{"formula": "Zr2N2Se", "sg": "P63/mmc", "case": "(0001) biaxial strain, ε = -0.5%", "xc": "HISS", "remark": "without LO-TO splitting", "top zone-centre optical mode [1/cm]": 694}
{"formula": "Co2HfSi2", "sg": "I4/mmm", "case": "+0.75% biaxial strain in the (100) plane", "xc": "r²SCAN", "remark": "without LO-TO splitting", "top zone-centre optical mode [1/cm]": 523}
{"formula": "NiCuAs2", "sg": "P-3m1", "xc": "HSE", "remark": "without LO-TO splitting", "top zone-centre optical mode [1/cm]": 258}
{"formula": "Ba2LuPdO6", "sg": "Fm-3m", "xc": "MACE-MPA-0 (machine-learned potential)", "remark": "without LO-TO splitting", "top zone-centre optical mode [1/cm]": 622}
{"formula": "MoPt2-type VPt2", "sg": "Immm", "case": "under biaxial strain of +2% in the (001) plane, other dimensions fixed", "xc": "PET-MAD-S 1.6 (machine-learned potential)", "remark": "without LO-TO splitting", "top zone-centre optical mode [1/cm]": 187}
{"formula": "B19 VPt", "sg": "Pmma", "xc": "GGA-PBEsol", "remark": "without LO-TO splitting", "top zone-centre optical mode [1/cm]": 267}
{"formula": "HfZr2", "sg": "P6/mmm", "case": "-1.5% biaxial strain in the (0001) plane", "xc": "r²SCAN", "remark": "without LO-TO splitting", "top zone-centre optical mode [1/cm]": 169}
{"formula": "FeGa2S4", "sg": "P-42m", "xc": "GGA-PBEsol", "remark": "not the ground state; without LO-TO splitting", "top zone-centre optical mode [1/cm]": 346}
{"formula": "YTaAs", "sg": "I4/mmm", "xc": "r²SCAN", "remark": "without LO-TO splitting", "top zone-centre optical mode [1/cm]": 221}
{"formula": "Cr4Pd", "sg": "Fmmm", "xc": "GGA-PBEsol", "remark": "without LO-TO splitting", "top zone-centre optical mode [1/cm]": 314}
{"formula": "rock-salt CdO", "case": "(001) biaxial strain, ε = +0.8%", "xc": "GGA-PBEsol", "remark": "without LO-TO splitting", "top zone-centre optical mode [1/cm]": 283, "experimental value": "unstrained CdO (rocksalt, Fm-3m): highest zone-centre phonon 262 cm⁻¹ (infrared measurements)"}
{"formula": "CaYPt2", "sg": "P4/mmm", "xc": "HSE", "remark": "without LO-TO splitting", "top zone-centre optical mode [1/cm]": 229}
{"formula": "rhombohedral S", "case": "under 2 GPa pressure", "xc": "HSE06+D3", "remark": "without LO-TO splitting", "top zone-centre optical mode [1/cm]": 497, "experimental value": "S (R-3) at ambient pressure: highest zone-centre phonon 471 cm⁻¹ (183 K, Raman)"}
{"formula": "CoB", "sg": "P63/mmc", "xc": "HSE", "remark": "without LO-TO splitting", "top zone-centre optical mode [1/cm]": 760}
{"formula": "YScAlN3", "sg": "P3m1", "xc": "GGA-PBEsol", "remark": "without LO-TO splitting", "top zone-centre optical mode [1/cm]": 660}
{"formula": "Sc3Cu3SiGe2", "sg": "P-62m", "xc": "HSE", "remark": "without LO-TO splitting", "top zone-centre optical mode [1/cm]": 303}
{"formula": "infinite-layer SrCuO2", "case": "(001) biaxial strain, ε = +0.8%", "xc": "HSE", "remark": "without LO-TO splitting", "top zone-centre optical mode [1/cm]": 483, "experimental value": "unstrained SrCuO2 (Cmcm): highest zone-centre phonon 580 cm⁻¹ (single crystal, polarized far-infrared reflectivity fit)"}
{"formula": "HfZrTiSe6", "sg": "P312", "case": "under 1 GPa pressure", "xc": "rVV10", "remark": "without LO-TO splitting", "top zone-centre optical mode [1/cm]": 245}
{"formula": "LaSbS2F2", "sg": "Pmn21", "xc": "GGA-PBEsol", "remark": "without LO-TO splitting", "top zone-centre optical mode [1/cm]": 361}
{"formula": "Sc4SnO8", "sg": "C2/m", "xc": "rigid-ion Morse (force field)", "remark": "doubtful: it relaxed to a cell whose proportions differ from the given one's by over 8%; without LO-TO splitting", "top zone-centre optical mode [1/cm]": 839}
{"formula": "FeN4", "sg": "P-1", "case": "(001) biaxial strain, ε = -2%", "xc": "GGA-PBEsol", "remark": "without LO-TO splitting", "top zone-centre optical mode [1/cm]": 1220}
{"formula": "LiFeF6", "sg": "R-3", "xc": "PBEsol0", "remark": "without LO-TO splitting", "top zone-centre optical mode [1/cm]": 704}
{"formula": "Hf2MoFe", "sg": "Fm-3m", "xc": "HSEsol", "remark": "without LO-TO splitting", "top zone-centre optical mode [1/cm]": 194}
{"formula": "V2S5", "sg": "C2/c", "xc": "r²SCAN", "remark": "without LO-TO splitting", "top zone-centre optical mode [1/cm]": 462}
{"formula": "LaCu2SnGe", "sg": "I4mm", "xc": "GGA-PBEsol", "remark": "without LO-TO splitting", "top zone-centre optical mode [1/cm]": 218}
{"formula": "Pt3Cd", "sg": "Pm-3m", "case": "(001) biaxial strain, ε = -1.6%", "xc": "HSE", "remark": "without LO-TO splitting", "top zone-centre optical mode [1/cm]": 198}
{"formula": "SrPd2As2", "sg": "I4/mmm", "case": "on the lattice of SrCo2As2", "xc": "r²SCAN", "remark": "without LO-TO splitting", "top zone-centre optical mode [1/cm]": 208}
{"formula": "CaPtPb2O6", "sg": "Cmmm", "case": "+4.5% uniaxial strain along [100]", "xc": "MACE-MPA-0 (machine-learned potential)", "remark": "without LO-TO splitting", "top zone-centre optical mode [1/cm]": 524}
{"formula": "In2Al3P5", "sg": "I-4m2", "xc": "r²SCAN", "remark": "without LO-TO splitting", "top zone-centre optical mode [1/cm]": 452}
{"formula": "In4Sb3Bi", "sg": "Amm2", "xc": "SOGGA", "remark": "without LO-TO splitting", "top zone-centre optical mode [1/cm]": 172}
{"formula": "Sn2Hg4Se5Te", "sg": "P3m1", "xc": "GGA-PBEsol", "remark": "without LO-TO splitting", "top zone-centre optical mode [1/cm]": 180}
{"formula": "LaGaSe2", "sg": "P21", "case": "(001) biaxial strain, ε = +1%", "xc": "HSE", "remark": "without LO-TO splitting", "top zone-centre optical mode [1/cm]": 227}